Computed values

compound & space group & system & theory & remark & result & experimental value \\
\hline
CrSBr & Pmmn, no. 59 & at 6 GPa & DFT (PBEsol) & - & magnetic moment 1.00 μB/atom & CrSBr (orthorhombic layered van der Waals, Pmmn) at ambient pressure: saturation moment per atom = 0.9167 μB (single crystal, in a saturating field, magnetization) \\
Ga4Al2N5As & P3m1 & - & DFT (PBE) & - & electronic DOS in a window of about ±0.4 eV centered on the Fermi energy 0.102 states/eV per atom & - \\
Li$_{7}$Pb$_{2}$ & Cmmm, no. 65 & +1.5% uniaxial strain along [100] & DFT (PBE) & - & mean atomic volume 18.8 Å³/atom & unstrained Li7Pb2 (P-3m1): volume = 18.66 Å³/atom (diffraction) \\
Zr$_{2}$AgCu$_{3}$ & P3m1, no. 156 & - & SevenNet-0 (machine-learned potential) & - & mean atomic volume 17.4 Å³/atom & - \\
GaAs & - & two-dimensional structure & PET-OMat-S (machine-learned potential) & without LO-TO splitting & ω$_{max}$(Γ) 306 cm-1 & - \\
trigonal Te & P3221 & -4.5% uniaxial strain along [1-100], other dimensions held & PBE+D3(BJ) & - & uniaxial stress (tension positive) -3.205 GPa & - \\
HfSn3S8 & R-3m & +1.5% biaxial strain in the (0001) plane, other dimensions held & PBE0@PBE & - & computed direct band gap 2.303 eV & - \\
NbZr$_{2}$TiSi$_{8}$ & Amm2, no. 38 & - & DFT (PBEsol) & - & mean atomic volume 15.3 Å³/atom & - \\
Ni$_{2}$Si & Fm$\bar{3}$m, no. 225 & on the lattice of Pd2Si & WC & - & electronic DOS in a window of about ±0.2 eV centered on the Fermi energy 0.867 states/eV per atom; ⟨v$_{F}$⟩ 3.863 10⁵ m/s; max. atomic spin moment m$_{s}$ 0.000 μB & - \\
PdCoNi$_{6}$ & P4/mmm, no. 123 & - & DFT (PBEsol) & - & mean atomic volume 11.0 Å³/atom & - \\
Ga$_{4}$TeSe$_{2}$S & R3m, no. 160 & -2.25% uniaxial strain along [11-20] & PBE+D3(BJ) & - & ΔE vs. the undeformed cell 3.515 meV per atom; uniaxial stress (tension positive) -1.959 GPa & - \\
CaPd$_{5}$ & P6/mmm, no. 191 & on the lattice of CaCu5 & DFT (PBE) & - & average nearest-neighbour interatomic distance 2.581 Å; mean first-shell distance ⟨R⟩ for the Pd site 2.525 Å & - \\